Simulation summary

Formula; Space group; Functional; Volume [Å³/atom]; expt.
BaGe2S5; C2; r2SCANh; 25.4; BaGe2S5 (Fd-3m): volume = 25.84 Å³/atom (diffraction)
manganese phosphide (MnP); P63/mmc; DFT (r2SCAN); 14.1; MnP (Pnma): volume = 12.34 Å³/atom (diffraction)
Sr2TeS; R-3m; DFT (r2SCAN); 32.4; -
Y-Pd-Ga compound YPd2Ga; Pnma; DFT (r2SCAN); 18.2; -